Calculated properties

Crystal; Space group; measured; Method; V/N [Å^3/atom]
ZrTaSi; P-62m; -; r²SCAN; 18
Zn2Al3GaSe8; R-3m; -; GGA-PBEsol; 21
CaPt2Ga2; I4/mmm; -; GGA-PBEsol; 19
ZrCoNiZn; F-43m; -; MACE-MPA-0 (machine-learned potential); 14
Zr4Ag3; I4/mmm; -; EAM (force field); 21
Ba2CaGa2P4; C2/m; -; PET-OMat-S+D3(BJ) (machine-learned potential); 24
SrPdTe; I4_1md; -; HSE; 27
RaCaScSbO6; F-43m; -; HSE; 14
Hf3NbN4; C2/c; -; r²SCAN; 11
ZrTiO4; P-42_1m; -; LDA+U; 11
MgPd2Zn5; C2/m; -; GGA-PBEsol; 15
Au3InAl; P2_1/m; -; PET-OMAD-S (machine-learned potential); 19
SrRhGa; P4/nmm; -; r²SCAN; 24
KGdTe2; R-3m; volume = 35.66 Å³/atom (diffraction); GGA-PBEsol; 35
Mg2YCu2Ge2; R-3m; -; r²SCAN; 18
Pd8Zn3; C2/m; -; r²SCAN; 15